Task: estimate the HSE06 result for Co2 Ge2 Si1 [P-3m1, #164].
Answer: computed E_gap 0.00 eV

Task: estimate the PBEsol result for Mo5 V3 [P4/mmm, #123].
Answer: DOS within ~0.2 eV of EF 0.573 states/eV per atom, arithmetic mean of the Voigt and Reuss shear moduli 103.9 GPa, E_Hill 274.3 GPa, single-crystal elastic constant C11 457.5 GPa, single-crystal elastic constant C12 147.3 GPa and single-crystal elastic constant C13 154.5 GPa

Task: estimate the HSE06 result for Li1 O6 Sc2 Ta1 [R3, #146] (+1.5% isotropic strain within the (0001) plane).
Answer: atomic volume 11.8 Å³ per atom

Task: estimate the LDA result for InAlP2 [P-4m2] (+1% biaxial strain in the (110) plane).
Answer: atomic volume 22.4 Å³ per atom

Task: estimate the r2SCAN result for Hg3S2Se [R3m].
Answer: enthalpy of formation -0.23 eV/atom

Task: estimate the vdW-DF2 result for Mg2 Ni1 Pd1 [P4/mmm, #123] (remark: doubtful: it relaxed to a cell whose proportions differ from the given one's by over 8%).
Answer: atomic volume 16.0 Å³ per atom

As measured, unstrained Fe3Ge (P63/mmc) has a volume of 12.21 Å³/atom (diffraction).
Task: estimate the optB88-vdW result for Fe3Ge [Fm-3m] (-1.2% uniaxial strain along [111]).
Answer: atomic volume 11.6 Å³ per atom

Q: What does r²SCAN+rVV10 give for Ra1 S1 Sr1 Te1 [R3m, #160] ([0001] axis strained uniaxially by +3%)?
A: The atomic volume is 36.6 Å³ per atom.

Q: What does HSE03 give for MgLaIrGe2 [I-4m2]?
A: The computed E_gap is 0.00 eV.

Task: estimate the HSE06 result for Al1 Ga1 La1 Pd1 [R3m, #160].
Answer: DOS within ~0.2 eV of EF 0.445 states/eV per atom and Fermi velocity averaged over the Fermi surface 5.405 10⁵ m/s

Task: estimate the r2SCAN result for TiHfN2 [R-3m].
Answer: DOS within ~0.2 eV of EF 0.393 states/eV per atom, Fermi velocity averaged over the Fermi surface 6.460 10⁵ m/s, Drude ħω_p (rms average over x, y and z) 7.099 eV, intraband plasma energy for polarisation parallel to the basal plane 7.436 eV, Drude plasma energy ħω_p along the c axis 6.370 eV and orientation-averaged ρλ product 7.300 10⁻¹⁶ Ω m²

Q: What does PBEsol give for ordered Mg0.5Zn0.5O [C2/m, #12] (P = 10 GPa)?
A: The lowest optical-branch frequency at the BZ center (negative for an imaginary mode) is 149.6 cm-1, the Tr(κL)/3 at 300 K is 12.64 W/(m·K) and the isotopically pure lattice thermal conductivity κ_pure at 300 K, averaged over x, y and z is 12.94 W/(m·K).

Measurements on ZnCO3 (R-3c) find a thermal conductivity of 3.31 W/(m K) (polycrystal, 99% dense, 308 K, measured on a machined disk).
Q: What does r2SCAN give for smithsonite (ZnCO3)?
A: The lowest optical-branch frequency at the BZ center (negative for an imaginary mode) is 153.6 cm-1, the Tr(κL)/3 at 300 K is 5.256 W/(m·K), the phonon thermal conductivity perpendicular to the c-axis at 300 K is 5.137 W/(m·K), the c-axis κ_lat at 300 K is 5.495 W/(m·K) and the isotopically pure lattice thermal conductivity κ_pure at 300 K, averaged over x, y and z is 5.337 W/(m·K).

Q: What does MACE-MPA-0 (machine-learned potential) give for S3 Se3 Sn5 Zn1 [R3, #146] (keeping the Cd5ZnS3Se3 lattice)?
A: The lowest optical-branch frequency at the BZ center (negative for an imaginary mode) is -39.60 cm-1.

Task: estimate the r2SCAN result for Se3 Sr2 [I4_1md, #109] (P = 2 GPa).
Answer: atomic volume 27.1 Å³ per atom

Task: estimate the HSE06 result for Nb1 Ni2 V1 [Imma, #74].
Answer: DOS within ~0.4 eV of EF 0.527 states/eV per atom, maximum phonon frequency at Γ (simulation cell) 292.3 cm-1 and energy relative to the composition-weighted average of NbNi and VNi in their P4/nmm forms 41.57 meV/atom

Task: estimate the r2SCAN result for Al1 B1 N2 [P-4m2, #115] (P = 6 GPa).
Answer: atomic volume 7.9 Å³ per atom

Q: What does PBEsol give for Au1 In1 Se2 [C2, #5]?
A: The harmonic mean of the directional hole effective masses is 0.351 mₑ, the arithmetic mean of the Voigt and Reuss shear moduli is 9.66 GPa, the E_Hill is 26.05 GPa, the νH is 0.348 and the polycrystalline longitudinal sound velocity is 2.329 km s⁻¹.

Task: estimate the HSE06 result for Ac2 Cl1 N1 O1 [P3m1, #156].
Answer: computed E_gap 2.74 eV

Q: What does rVV10 give for S4 Te2 Zr3 [P3m1, #156]?
A: The bulk modulus is 33 GPa.

Q: What does CAM-B3LYP give for O2 Rb1 Sc1 [P6_3/mmc, #194] ([1-100] axis strained uniaxially by -2%)?
A: The lowest optical-branch frequency at the BZ center (negative for an imaginary mode) is 68.27 cm-1.

Experiment gives unstrained TiGe2 (Fddd) a volume of 15.97 Å³/atom (diffraction).
Task: estimate the HSE03 result for C54 TiGe2 [Fddd] (-0.5% biaxial strain in the (001) plane).
Answer: atomic volume 15.6 Å³ per atom

Q: What does r2SCAN give for CaAg3Ga [I4mm]?
A: The (ρλ)_c is 12.84 10⁻¹⁶ Ω m².

Q: What does OFR2 give for In2 S1 Y2 [R-3m, #166] (-1% isotropic strain within the (0001) plane)?
A: The DOS within ~0.2 eV of EF is 0.604 states/eV per atom.